First-principles data

Task: estimate the LAK result for hexagonal Rh-Cu-Al compound RhCuAl<sub>2</sub> (P6<sub>3</sub>mc).
Answer: volume 14.7 Å³/atom

Q: What does LAK give for InAl3P3As (P3m1)?
A: The volume is 22.9 Å³/atom.

Task: estimate the PET-OMat-S (machine-learned potential) result for trigonal strontium iron fluoride (SrFe<sub>2</sub>F<sub>6</sub>) (P-31m) (remark: doubtful: it relaxed to a cell whose proportions differ from the given one's by over 8%).
Answer: volume 15.3 Å³/atom

Q: What does r2SCAN meta-GGA give for trigonal magnesium lanthanum nickel phosphide (MgLaNi<sub>2</sub>P<sub>2</sub>) (P-3m1) (-1% biaxial strain parallel to (11-20))?
A: The volume is 15.8 Å³/atom.

Q: What does PET-MAD-S 1.6 (machine-learned potential) give for trigonal ordered Ba<sub>0.5</sub>Ca<sub>0.5</sub>AgZn (P-3m1)?
A: The volume is 25.4 Å³/atom.

Q: What does PET-MAD-S 1.6 (machine-learned potential) give for orthorhombic barium palladium zinc germanide (BaPdZn<sub>2</sub>Ge) (Imm2) (at p = 2 GPa)?
A: The volume is 20.6 Å³/atom.

Q: What does AM05 give for half-Heusler TiIrSb?
A: The volume is 18.9 Å³/atom.

Q: What does DFT-LDA give for CuPt-ordered Ga<sub>0.5</sub>Al<sub>0.5</sub>As (R3m)?
A: The volume is 22.7 Å³/atom.

Q: What does DFT-LDA give for Cd2HgSe2Te (Cm)?
A: The volume is 29.6 Å³/atom.

Q: What does r2SCAN meta-GGA give for Nb4C3 (I4/mmm)?
A: The volume is 12.7 Å³/atom.

Q: What does HSE06 hybrid DFT give for monoclinic rubidium sodium scandium selenide (RbNa<sub>2</sub>Sc<sub>3</sub>Se<sub>6</sub>) (Cm)?
A: The volume is 25.2 Å³/atom.

Task: estimate the DFT-LDA result for tetragonal LaBiO<sub>2</sub>Se (I4mm).
Answer: volume 18.4 Å³/atom

Q: What does BEEF-vdW give for trigonal hafnium molybdenum platinum sulfide (HfMoPtS<sub>6</sub>) (P3m1)?
A: The volume is 21.8 Å³/atom.

Task: estimate the PET-OMAD-S (machine-learned potential) result for monoclinic osmium ruthenium selenide (OsRuSe<sub>4</sub>) (P2<sub>1</sub>/c).
Answer: volume 17.3 Å³/atom

Task: estimate the B3LYP+SOC result for CsRbBr2F2 (I4mm) (at 1 GPa).
Answer: volume 29.5 Å³/atom

Task: estimate the CHGNet 0.3.0+D3(BJ) (machine-learned potential) result for hexagonal zinc telluride (ZnTe) (P6<sub>3</sub>mc).
Answer: volume 28.3 Å³/atom
Measurements on ZnTe (F-43m) find a volume of 28.22 Å³/atom (diffraction).

Task: estimate the PET-MAD-S 1.6 (machine-learned potential) result for monoclinic CsHF (C2/m).
Answer: volume 22.9 Å³/atom

Q: What does optB88-vdW give for tetragonal ordered CdS<sub>0.6</sub>Te<sub>0.4</sub> (I-4m2) (under uniaxial strain of -2.25% in the [001] direction)?
A: The volume is 29.4 Å³/atom.

Task: estimate the r2SCAN meta-GGA result for monoclinic yttrium gold sulfide (YAuS<sub>2</sub>) (C2/m).
Answer: volume 26.7 Å³/atom

Task: estimate the DFT (PBEsol) result for tetragonal lanthanum vanadium oxide (LaVO<sub>4</sub>) (P4/nbm) (at p = 3 GPa).
Answer: volume 12.8 Å³/atom
Measurements on LaVO4 (P21/c) at ambient pressure find a volume of 13.90 Å³/atom (293 K, diffraction).

Q: What does HISS give for tetragonal Hf-Pd-Ag compound HfPd<sub>2</sub>Ag (P4/mmm)?
A: The volume is 16.9 Å³/atom.

Q: What does DFT (PBEsol) give for Rb2Mg2AsSb (P4mm)?
A: The volume is 30.7 Å³/atom.

Q: What does r2SCAN meta-GGA give for tetragonal calcium lanthanum tin carbide (CaLa<sub>2</sub>SnC) (P4/mmm)?
A: The volume is 27.4 Å³/atom.

Q: What does DFT-LDA give for tetragonal Li<sub>2</sub>HgSiSe<sub>4</sub> (I-4)?
A: The volume is 23.1 Å³/atom.